wurtzite boron phosphide was studied in DFT-r2SCAN, where its incompressibility equals 171 GPa. Measurements on BP (zinc blende, F-43m) find a bulk modulus of 174 GPa (powder, 300 K, XRD in diamond anvil cell).

Al5InPAs5 (space group Cm) was studied in MACE-MPA-0 (machine-learned potential), where its formation energy per atom equals -0.45 eV per atom.

Within PBE+D3(BJ), V3ReS8 (space group P-6m2) (at 0.5 GPa) is found to have a density of electronic states g(E) within roughly 0.4 eV on either side of the Fermi level of 0.594 states/eV per atom, a spin polarization near the Fermi level of -8.66 % and a largest local spin magnetic moment μ_spin of 0.716 μB.

HgPbSTe (space group R3m) was studied in DFT-PBE (remark: doubtful: the gap is so narrow that the bands may be crossed or inverted), where its calculated energy gap equals 0.12 eV.

Within DFT-PBE, tin carbide (SnC) (space group P63mc) is found to have a formation energy per atom of 0.75 eV per atom.

SiO2 (space group Pna21) was studied in BKS (force field) (remark: doubtful), where its volume equals 14.9 A^3/atom. When SiO2 (P3121) is measured, the volume is 12.56 Å³/atom (diffraction).

W3TaSi3Ge (space group Pmm2) (-0.8% biaxial strain parallel to (100)) was studied in DFT-PBEsol, where its density of electronic states g(E) within roughly 0.2 eV on either side of the Fermi level equals 0.525 states/eV per atom, its strain energy per atom equals 2.289 meV/atom and its mean in-plane stress (negative in compression) equals -2.655 GPa.

Within PET-OMAD-S (machine-learned potential), NbTaN (space group P3m1) is found to have a lowest Γ-point phonon frequency excluding acoustic modes (imaginary reported as negative) of 101.8 cm⁻¹.